* LiSnN [P3m1]: vdW-DF-cx volume per atom 15 Å³ per atom
* Ca4FeO5 [R-3m]: r2SCAN+U+rVV10 volume per atom 13 Å³ per atom
* CsSrScBr₆ [I4̄, no. 82]: r2SCAN+rVV10 volume per atom 38 Å³ per atom
* chalcopyrite ZnGeN₂: HSEsol volume per atom 11 Å³ per atom; vs measured: ZnGeN2 (Pna21): volume 11.40 Å³/atom (diffraction)
* Li2SrMg(PO4)2 [P-3]: r2SCAN meta-GGA volume per atom 11 Å³ per atom
* MgV₈O₉ [Pmmn, no. 59]: r2SCAN meta-GGA volume per atom 10 Å³ per atom
* FeThN2 [P4/mmm]: r2SCAN meta-GGA volume per atom 13 Å³ per atom
* LuCo₄P₃ [P4/mmm, no. 123]: r2SCAN meta-GGA volume per atom 12 Å³ per atom
* NaCu₄S₃ [R3̄m, no. 166]: r2SCAN meta-GGA volume per atom 16 Å³ per atom
* HoNiSi [Pnma, no. 62]: r2SCAN meta-GGA volume per atom 17 Å³ per atom
* Ba3Dy2O6 [R-3c]: HSE06 hybrid DFT volume per atom 18 Å³ per atom
* TaI₃Br₂ [P1̄, no. 2]: r2SCAN+rVV10 volume per atom 36 Å³ per atom